First-principles data

When NiCa8 in Fm-3m is calculated with DFT-PBE, the density is 1.83 g/cm³, the energy above competing phases is -5 meV/atom, the cohesive energy is 2.27 eV/atom and the states at Fermi level is 0.99 per eV per atom.
We ran r2SCAN+rVV10 on HgCsSbTe3 in P21/m and found that its shear modulus is 10 GPa and its Young's modulus is 25 GPa.
We ran r2SCAN+rVV10 on Co2TiO5 in Cc and found that its volume is 9.2 Å³/atom.
When CoLiRb2F6 in R-3m is calculated with r2SCAN0, the band gap by r2SCAN0 is 5.35 eV.
When titanium(IV) fluoride in I4122 is calculated with DFT-r2SCAN, the formation energy is -3.51 eV/atom. In experiments on TiF4 (amorphous), the formation enthalpy is -1649.3 kJ/mol (298 K).
When RbSc(SO4)2 in P-3 is calculated with DFT-PBE, the formation energy is -2.03 eV/atom.
We ran DFT-r2SCAN on Co2MnHfH in Immm and found that its formation energy is -0.32 eV/atom.
We ran r2SCAN+rVV10 on CuSr2O2Br2 in I4/mmm and found that its density is 5.26 g/cm³, its energy above competing phases is -39 meV/atom and its cohesive energy is 4.62 eV/atom.
When 2H-barium manganese trioxide in P63/mmc is calculated with r2SCAN+U+rVV10, the formation energy is -2.56 eV/atom.
We ran PBEsol+DMFT on the frontier bands at 600 K, paramagnetic on cobalt(II) tellurite in Pnma (kelvin: 600) and found that its paramagnet's gap by DMFT on the frontier bands is 1.7 eV, its paramagnet's lasting local moment along one axis by DMFT on the frontier bands is 3 μB and its instantaneous local moment along one axis by DMFT on the frontier bands is 2.99 μB.
We ran r2SCAN+U on Mn3Ca7F20 in R-3m and found that its density is 3.56 g/cm³ and its energy above competing phases is 14 meV/atom.
We ran the Bethe-Salpeter equation (on r2SCAN's bands, from HSE06's gap) on lead sulphate in I-42m (gap: HSE06) and found that its photon energy of the first bright exciton (counted from HSE06's gap) is 5.02 eV.
We ran DFT-r2SCAN on MgAu2Sn3Bi3 in R3m and found that its density is 9.28 g/cm³, its cohesive energy is 2.91 eV/atom and its states at Fermi level is 0.303 per eV per atom.
We ran DFT-r2SCAN on SnHgPd in F-43m and found that its bulk modulus is 75 GPa.
We ran DFT-r2SCAN on NiKO2 in Cmcm (remark: the magnetic order is undecided) and found that its magnetic moment is 0.25 μB/atom.
We ran DFT-HSE06 on Hg2Li3CsS4 in I-4m2 and found that its theoretical band gap is 2.25 eV.
When calcite-type AlBO3 in R-3c is calculated with DFT-r2SCAN, the Debye mean of the sound speeds is 7.14 km/s, the highest sound speed in any direction is 12.24 km/s, the lowest sound speed in any direction is 5.60 km/s, the acoustic impedance of a polycrystal is 39.4 MRayl and the least lattice thermal conductivity at 300 K by Cahill's model is 1.85 W/(m K).
When anticotunnite dimagnesium silicide is calculated with DFT-PBE, the theoretical band gap is 0.00 eV. As measured, Mg2Si (Fm-3m) has a band gap of 0.77 eV (extrapolated to 0 K).
When MnLiAs in P-62m is calculated with DFT-r2SCAN, the volume is 16.9 Å³/atom. Experiment gives MnLiAs (P4/nmm) a volume of 18.72 Å³/atom (diffraction).
We ran DFT-r2SCAN on lithium rubidium molybdate in Cc and found that its volume is 18.4 Å³/atom.
When SmRu2SiP in I4mm is calculated with DFT-PBE, the volume is 16.6 Å³/atom.
When CdS2O7 in P-1 is calculated with DFT-r2SCAN, the shear modulus is 12.9 GPa and the Young's modulus is 32 GPa.
We ran r2SCAN+rVV10 on cesium strontium chloride in R-3 and found that its formation energy is -2.65 eV/atom.
When Ti2SiO6 in C222 is calculated with DFT-HSE06, the theoretical band gap is 5.39 eV.
When Ta4B5C in Cmcm is calculated with DFT-r2SCAN, the volume is 10.0 Å³/atom.
When GdBaRbH6 in Cc is calculated with DFT-r2SCAN, the density is 4.49 g/cm³, the energy above competing phases is 32 meV/atom and the cohesive energy is 2.85 eV/atom.
We ran DFT-HSE06 on NaHP2O6 in P1 and found that its formation energy is -2.07 eV/atom.
We ran DFT-r2SCAN on Ir3MnSi2 in P21/m and found that its largest atomic moment is 3.81 μB, its magnetisation is 0.00 T, its size of the spin polarisation at Fermi level is 0.0 % and its lead of parallel spins over the best other order is -31 meV per magnetic atom.
We ran r2SCAN+rVV10 on alpha-ZnP2O6 in C2/c and found that its formation energy is -2.26 eV/atom. Experiment gives ZnP2O6 (phase not stated) a formation enthalpy of -497.9 kcal/mol (single crystal, 298.15 K).
When BaCu2Pd4O8 in Cmmm is calculated with DFT-r2SCAN, the magnetic moment is 0.00 μB/atom.
When HgCs2Cl2 in P4/nmm is calculated with DFT-HSE06, the theoretical band gap is 0.83 eV.
We ran DFT-r2SCAN on ordered Mg0.5Zn0.5Ir in Fm-3m and found that its magnetic moment is 0.00 μB/atom.